Compound & Symmetry & Method & Remark & Calculated minimum direct band gap [eV] & expt. \\
\hline
Sr$_2$CuO$_2$I & Pmmn & HSE06 & - & 3.61 & - \\
Sr2YSbO6 & C2/m & HSE06 & - & 5.81 & - \\
PdP$_2$ (palladium diphosphide) & C2/c & r2SCAN & - & 0.94 & - \\
NaInS$_2$ (sodium indium sulfide) & R$\bar{3}$m & HSE06 & - & 3.03 & - \\
Ho2O2Se & P-3m1 & HSE06 & 4f levels left out & 3.28 & - \\
Y$_5$H$_7$Se$_4$ & R3m & r²SCAN+rVV10 & - & 1.15 & - \\
Sc$_2$CBr$_2$ & P3m1 & HSE06 & - & 1.96 & - \\
Ca$_2$BeAs$_2$ (calcium beryllium arsenide) & Ibam & HSE06 & - & 1.58 & - \\
NbSBr & I$\bar{4}$m2 & r2SCAN & - & 0.16 & - \\
GeSe & P-3m1 & HSE06 & - & 2.04 & GeSe (orthorhombic layered, Pnma): smallest direct gap 1.21 eV (300 K, photoreflectance) \\
ZnGa$_2$S$_4$ (zinc gallium sulfide) & P2$_1$/m & HSE06 & - & 2.55 & - \\
LiPbF$_3$ (lithium lead fluoride) & Pm$\bar{3}$m & HSE06 & - & 5.27 & - \\